First-principles data

Within HSE, ordered Na$_{0.8}$Li$_{0.2}$I (R$\bar{3}$m, no. 166) (biaxially strained by +2% in the (11$\bar{2}$0) plane) is found to have a V/N of 33.5 Å^3/atom. In$_6$N$_4$PAs (P3m1, no. 156) (biaxially strained by +2% in the (0001) plane) was studied in mBEEF, where its V/N equals 19.5 Å^3/atom. LuPd$_3$Au (P1, no. 1) (P1-type order, 44% pairs of dissimilar atoms) was studied in PET-OMAD-S (machine-learned potential), where its V/N equals 16.6 Å^3/atom. Within rVV10, C$_4$Br$_2$F$_6$Te (C2/c, no. 15) is found to have a V/N of 18.1 Å^3/atom. Within PET-OMat-S (machine-learned potential), Cr$_3$W$_2$ (C2/m, no. 12) is found to have a V/N of 13.6 Å^3/atom. Mg$_2$AlNbO$_6$ (Fm$\bar{3}$m, no. 225) was studied in GGA-PBEsol, where its V/N equals 10.8 Å^3/atom. ordered In$_{0.125}$Ga$_{0.375}$Al$_{0.5}$As (C2, no. 5) was studied in GGA-PBEsol, where its V/N equals 23.6 Å^3/atom. Na$_2$SnBrI$_3$ (I4mm, no. 107) was studied in GGA-PBEsol, where its V/N equals 42.2 Å^3/atom. Within rev-vdW-DF2, W3S2Se2Te2 (P3m1) (at 1 GPa) is found to have a V/N of 21.3 Å^3/atom. Within PET-OMAD-S (machine-learned potential), ilmenite-type MgGeO3 (R-3) (-1.5% uniaxial strain along [1-100]) is found to have a V/N of 9.7 Å^3/atom. As measured, unstrained MgGeO3 (R-3) has a volume of 9.67 Å³/atom (diffraction). Within MACE-MPA-0 (machine-learned potential), monoclinic Pb3STeSe (C2/m, No. 12) (+2.4% (100) biaxial strain) is found to have a V/N of 31.7 Å^3/atom. BTe (Fmm2, no. 42) was studied in r²SCAN+rVV10, where its V/N equals 21.2 Å^3/atom.